Calculated properties

Formula & Space group & System & Method & Remark & Result & observed \\
\hline
Ti$_4$PtZn intermetallic & - & slab model of the (101) surface, with a thickness of about 9 Å & GGA-PBEsol & - & density of states within about 0.2 eV of the Fermi level 1.031 states/eV per atom & - \\
Y$_4$BiAs$_2$Se & #10 & V$_{Y}^{0}$ center (next to 3 As, 2 Bi and 1 Se), 32-atom supercell, elemental reference states & HSE & doubtful: it includes the strain energy of another functional's geometry & defect formation energy 3.48 eV & - \\
ordered Ga$_{0.75}$Al$_{0.25}$N & #121 & Ga$_{Al}^{0}$ center, 32-atom supercell & HSE & - & calculated widest gap near the Fermi level 3.521 eV; calculated gap between filled and empty levels 3.521 eV & Ga0.75Al0.25N (alloy, P63mc): band gap = 3.95 eV (film, 106 nm, 300 K, spectroscopic ellipsometry) \\
BaSrPdAg intermetallic & #216 & V$_{Sr}^{0}$ center, 32-atom supercell, elemental reference states & SOGGA & - & defect formation energy 1.77 eV & - \\